tetragonal ZnSe (zinc selenide) [#136] by evGW0@PBEsol => theoretical electronic band gap 2.67 eV [measured: ZnSe (F-43m): band gap 2.8 eV (bulk)]
half-Heusler NbRhSn by HSE06 => theoretical electronic band gap 1.32 eV
orthorhombic CuGeO3 by HSE03 (remark: not the ground state) => theoretical electronic band gap 3.09 eV [measured: band gap 3.5 eV (orthorhombic chain germanate, optical absorption)]
tetragonal intermetallic YPt4CuGa2 [#123], on the lattice of YRh4CuGa2 by HISS+SOC => theoretical electronic band gap 0.00 eV
cubic CoSb3 (cobalt antimonide) [#204], at 1 GPa by LDA => theoretical electronic band gap 0.33 eV [measured: CoSb3 (skutterudite, Im-3) at ambient pressure: band gap 0.03 eV (ultraviolet photoemission spectroscopy)]
L12 TiNi3 [Pm-3m] by LDA => theoretical electronic band gap 0.00 eV
tetragonal OSSb [#139], +2% uniaxial strain along [110], other dimensions held by PBEsol => theoretical electronic band gap 0.00 eV
rhombohedral Cd2InMgPd6Si2 [#160] by HSE06 => theoretical electronic band gap 0.00 eV
tetragonal Mg3CdTe4 (magnesium cadmium telluride) [#115] by LDA => theoretical electronic band gap 1.94 eV [measured: Mg3CdTe4 (alloy, F-43m): band gap 2.8 eV (film)]
tetragonal intermetallic WNi3MgZn [#139] by HSE06 => theoretical electronic band gap 0.00 eV
tetragonal intermetallic NbRhPtAg [#119] by LDA => theoretical electronic band gap 0.00 eV
Ti4AuIn3 [P4/mmm] by PBEsol => theoretical electronic band gap 0.00 eV